Calculated properties

formula  symmetry  system  functional  remark  result  measured
BiTeI  P63mc  Se substituting for I, 1 in 8  DFT-r2SCAN  doubtful: the moment doesn't fit the electron count, so bands are partly filled on this k-mesh  theoretical maximum gap around the Fermi energy 1.357 eV; theoretical occupied-unoccupied gap 0.000 eV  BiTeI (trigonal layered ambient-pressure phase, P3m1): band gap 0.38 eV
ordered Hf₀.₅Zr₀.₅Se₂  #12  -  PBE+D3(BJ)  -  avg. interlayer spacing 6.051 angstrom  -
ordered Ge₀.₈₇₅Si₀.₁₂₅  #146  -  AM05  doubtful  density of states N(E) averaged over approximately EF ± 0.4 eV 0.190 states/eV per atom  -
ordered Ge₀.₇₅Si₀.₂₅  #160  Sb_Ge (next to 4 Ge), 1 in 21  DFT-PBEsol  -  theoretical maximum gap around the Fermi energy 0.220 eV; theoretical occupied-unoccupied gap 0.000 eV  -